Computed values

When K4AuCuAsP [Cm] (at 3 GPa) is calculated with DFT-r2SCAN, the mean electron effective mass is 0.32 m_e.
We ran DFT-PBEsol on Cu4ZnCdSn2S8 [C2] (-1% biaxial strain in the (001) plane) and found that its volume is 19.9 Å³/atom.
We ran DFT-r2SCAN on KInS2 [Pna21] (+1% biaxial strain in the (100) plane) and found that its longest distance from S to its first shell of neighbours is 2.502 Å and its strain normal to the (100) plane is -0.827 %.
When In2Ga5P7 [R3m] is calculated with DFT-r2SCAN, the hole mass (harmonic mean over directions) is 0.315 m_e.
When CsGaSe3 [Cc] is calculated with DFT-PBEsol, the volume is 32.5 Å³/atom. Experiment gives CsGaSe3 (P21/c) a volume of 32.34 Å³/atom (diffraction).
We ran rVV10 on C4H6AuF6N2P [Pa-3] (-2% uniaxial strain along [110]) and found that its mean electron effective mass is 1.80 m_e.
We ran DFT (LDA) on CoNiCu3 [Cm] and found that its net magnetic moment is 0.39 μB/atom.
We ran DFT-r2SCAN on Be2Hf [P6/mmm] (+2.25% uniaxial strain along [11-20]) and found that its lowest optical phonon at the zone centre (negative if imaginary) is 371.5 cm⁻¹.
We ran DFT-PBEsol on Sn4Ge10SiC [P1] (-1.5% biaxial strain in the (001) plane) and found that its volume is 23.3 Å³/atom.
When Cr3Si-type V3Pt (+2% biaxial strain in the (001) plane, other dimensions held) is calculated with DFT-r2SCAN, the density of states within about 0.2 eV of the Fermi level is 1.414 states/eV per atom, the energy relative to the unstrained cell is 18.16 meV/atom and the mean in-plane stress, positive in tension is 10.32 GPa.
We ran DFT-r2SCAN on Sr2ZrHfO6 [C2/m] and found that its bulk modulus is 164 GPa.
We ran DFT-PBEsol on B1 BaS (+1.6% biaxial strain in the (111) plane) and found that its lattice constant a is 6.378 Å, its density is 4.340 g/cm³, its mean distance to the nearest neighbour is 3.189 Å, its shortest distance from S to its first shell of neighbours is 3.189 Å, its longest distance from S to its first shell of neighbours is 3.189 Å and its strain normal to the (111) plane is -1.577 %. Measurements on unstrained BaS (Fm-3m) find a density of 4.25 g/cm³ (given as specific gravity). Measurements on unstrained BaS (rock salt, Fm-3m) find a = 6.386 Å.
We ran mBEEF on Hf2TaV3C4 [P-3m1] (on the lattice of Ti2TaV3C4) and found that its net magnetic moment is 0.25 μB/atom.
When Nb3Ni4 [I4/mmm] is calculated with DFT-r2SCAN, the volume is 13.8 Å³/atom.
We ran DFT-r2SCAN on NbCu8 [I4/mmm] and found that its volume is 12.4 Å³/atom.
We ran DFT-PBEsol on Si2GeC3 [Cm] (+1.6% biaxial strain in the (100) plane, other dimensions held) and found that its hole mass (harmonic mean over directions) is 0.661 m_e, its energy relative to the unstrained cell is 8.840 meV/atom and its mean in-plane stress, positive in tension is 8.550 GPa.